According to PET-MAD-S 1.6 (machine-learned potential), Li4AgF5 (space group R-3m) has a volume per atom of 9.2 Å3/atom.

According to r2SCAN+SOC, Li2AuIn (space group F-43m) (pressure: 5 GPa) has a volume per atom of 15.7 Å3/atom. Measurements on Li2AuIn (F-43m) at ambient pressure find a volume of 16.90 Å³/atom (diffraction).

At the rev-vdW-DF2 level, ordered Sn0.4Si0.1Ge0.5 (space group Imm2) (+3% strain applied along the [010] axis) shows a volume per atom of 28.5 Å3/atom.

At the DFT (PBEsol) level, CuPt-ordered Ga0.5Al0.5As shows a volume per atom of 22.8 Å3/atom.

According to PET-OMAD-S (machine-learned potential), Hf2TaC3 (space group P-3m1) has a volume per atom of 11.7 Å3/atom.

According to DFT (PBE), CSi7 (space group Pm) (-3% strain applied along the [100] axis) has a volume per atom of 17.2 Å3/atom.

According to DFT (PBE), YB6 (space group Pm-3m) has a volume per atom of 9.8 Å3/atom.

According to PET-OMAD-S (machine-learned potential), Lu2ScIn9 (space group P-3m1) has a volume per atom of 22.8 Å3/atom.